Simulation summary

Within HSE, CaLaCd2 (Fm-3m) is found to have a calculated band gap of 0.00 eV.
Within GGA-PBEsol, RbK2TlCl4 (rubidium potassium thallium chloride) (P2/m, #10) is found to have an elastic Debye temperature of 172.8 K.
GaAlAs2 (gallium aluminum arsenide) (Cm, #8) was studied in HSE, where its calculated band gap equals 1.72 eV.
Within OFR2, intermetallic TiTaMnNi (F-43m, #216) (under biaxial strain of +1% in the (001) plane) is found to have a density of states within about 0.2 eV of the Fermi level of 1.115 states/eV per atom, a mean Fermi velocity of 2.779 10⁵ m/s, an energy relative to the unstrained cell of 1.999 meV/atom and a mean in-plane stress, positive in tension of 2.545 GPa.
Within LDA, Hg3GeSe4 (C2, #5) is found to have a hole mass (harmonic mean over directions) of 0.690 m_e.
intermetallic Ti4MoNi (P4/mmm, #123) was studied in r²SCAN, where its volume equals 15.3 Å³/atom.
Within HSE, MgLaPd2Ge (magnesium lanthanum palladium germanide) (I-4m2, #119) (remark: without LO-TO splitting) is found to have a highest zone-center phonon of 275 cm-1.
V2PdN (P63/mmc) (on the lattice of Ti2PdN) was studied in HISS, where its density of states within about 0.2 eV of the Fermi level equals 0.535 states/eV per atom.
Within TASK, SrCdSn2O6 (R3) is found to have a hole mass (harmonic mean over directions) of 2.455 m_e.
Within GGA-PBEsol, HfSiO4 (I4_1/amd, #141) (under biaxial strain of -1.5% in the (001) plane) (remark: without LO-TO splitting) is found to have a highest zone-center phonon of 1029 cm-1. As measured, unstrained HfSiO4 (I41/amd) has a highest zone-centre phonon of 1018 cm⁻¹ (Raman spectroscopy).
Within MACE-MPA-0 (machine-learned potential), VTaCB (P-6m2, #187) is found to have a bulk modulus of 227 GPa.
Within LDA, MnP-type NiGe ([001] axis strained uniaxially by -2%) is found to have a calculated band gap of 0.00 eV.
Within GGA-PBEsol, SnHg4Se2Te3 (Cm, #8) (remark: without LO-TO splitting) is found to have a highest zone-center phonon of 180 cm-1.
Within HSE, InCoF6 (indium cobalt fluoride) (R-3, #148) is found to have a largest spin moment on one atom of 3.338 μB.
P (R-3m) was studied in rVV10 (remark: without LO-TO splitting), where its highest zone-center phonon equals 577 cm-1. In experiments on P (orthorhombic A17 black phosphorus, Cmce), the highest zone-centre phonon is 467 cm⁻¹ (Raman).
intermetallic SrMg2InSn (I4mm, #107) was studied in HISS+SOC, where its volume equals 27.9 Å³/atom.